* ZrTaC2 (P4/mmm): r²SCAN density of states within about 0.2 eV of the Fermi energy 0.269 states/eV per atom, average electron speed at the Fermi level 7.946 10⁵ m/s
* WSiC$_{2}$ (P6$_{3}$mc): PET-MAD-S 1.6 (machine-learned potential) lowest zone-centre optic mode frequency (negative when imaginary) 68.36 1/cm
* Ga$_{2}$PSb (P$\bar{4}$m2): PBE theoretical energy gap 0.20 eV
* (11$\bar{2}$0) Ti$_{4}$CN$_{3}$ surface (R$\bar{3}$m), thickness t = 4.5 Å: PET-OMat-S (machine-learned potential) surface energy 3.03 J m-2
* calcite-type nickelous carbonate: HSEsol theoretical width of the largest electronic gap close to E$_{F}$ 5.188 eV, theoretical HOMO-LUMO energy gap ΔE$_{HL}$ 5.188 eV, highest spin moment of any atom 1.732 μB [expt.: ordered moment = 1.9 μB (for Ni, at 4.5 K, by neutron diffraction, on a powder)]
* Ni$_{4}$GeSi (Pmn2$_{1}$): PBEsol a 3.740 Å, b lattice parameter 4.998 Å, c-axis length 7.087 Å
* (100) Ti$_{5}$NbN$_{6}$ surface (C2/m), thickness t = 4.5 Å: optB88-vdW (remark: doubtful: it includes the strain energy of another functional's geometry) surface energy 3.06 J m-2
* (11$\bar{2}$0) Ti$_{3}$NbCN$_{3}$ surface (R3m), thickness t = 7.6 Å: revPBE (remark: doubtful: it includes the strain energy of another functional's geometry) surface energy 2.72 J m-2
* SrAlSi (P$\bar{6}$m2), substitutional Ga on the Si site, 1 in every 8 substituted: SCAN (remark: doubtful: it includes the strain energy of another functional's geometry) substitution energy -0.14 eV
* Sb2SSeTe (Pm): PBE+D3 (remark: doubtful: it includes the strain energy of another functional's geometry) formation energy per atom -0.20 eV per atom
* (110) BaFe$_{2}$S$_{3}$ surface (Cmcm), thickness t = 6.8 Å: SevenNet-l3i5 (machine-learned potential) surface energy 0.19 J m-2
* Sn$_{4}$S$_{7}$Se (P1), neutral missing S atom (site 3 of 7), supercell size: 24 atoms, reference: pure elements: LDA formation enthalpy 1.82 eV